crystal & space group & case & functional & remark & result \\
\hline
cubic Pd4B & Pm-3m, cubic & - & r2SCAN & - & formation energy per atom 0.0 eV/atom \\
rhombohedral Sc2Hf3Co3Cu2Ge2Sb3 & R3m, rhombohedral & - & r²SCANh & - & calculated VBM–CBM gap 1.1 eV \\
rhombohedral Cu6Ge & R-3m, rhombohedral & - & RPBE & relaxed again to a volume 8% larger than its try's & E_ads(H) from RPBE -0.10 eV \\
monoclinic Cs2SrCaBr6 & P21/c, monoclinic & - & an estimate of Ce³⁺'s light (PBEsol ΔSCF and a learned potential's force constants) & - & estimated ΔE_Stokes(Ce³⁺) 0.16 eV; estimated spectral width of each of the two luminescence bands of trivalent cerium at 300 K 153 meV \\
trigonal Ba35ZnO36 & P3m1, trigonal & - & r²SCAN0 & without LO-TO splitting & highest optical phonon frequency at Γ 516 cm-1 \\
triclinic BaMg16Zn15Te32 & P1, triclinic & - & HSEsol & - & magnetic moment 0.0 μB per atom \\
tetragonal Fe4Co & I4/mmm, tetragonal & (100) surface plane & r2SCAN & - & work function φ 3.8 eV \\
orthorhombic B5CN4 & Pmma, orthorhombic & - & PBEsol & - & mass per unit volume 3.37 g/cm^3; DOS at E_F 0.03 per eV per atom \\
tetragonal KTa10Nb4S4 & P4/mmm, tetragonal & - & r2SCAN & - & elastic shear modulus 35 GPa; Young's modulus of elasticity 91 GPa \\
CaSnTe2 & R-3m & - & the study of doping limits (r²SCAN+rVV10, against HSE06's band edges) & - & p-type Fermi-level pinning energy above the valence-band maximum -0.72 eV; E_C − E_F at the n-type doping limit 1.14 eV \\
Ca2NiSi3 & Fddd & - & r2SCAN & - & magnetic moment 0.0 μB per atom \\
monoclinic Nb3W2Si3C & C2/m, monoclinic & - & r²SCAN+rVV10 & - & bulk modulus K 240 GPa \\
orthorhombic Be8B2Cl5F17 & Pmm2, orthorhombic & - & r2SCAN & - & formation energy per atom -3.0 eV/atom \\
Al6As6O23 & Pm & no spin & r2SCAN & - & mass per unit volume 5.00 g/cm^3; E_coh 5.08 eV/atom \\
tetragonal Ba3Ca4H12BrCl & I4mm, tetragonal & (100) surface plane & r2SCAN & perhaps lowered by a distortion & surface energy per unit area 0.5 J/m2 \\
cubic CuZn4S4Cl & P213, cubic & - & r2SCAN & - & elastic shear modulus 25 GPa; Young's modulus of elasticity 68 GPa \\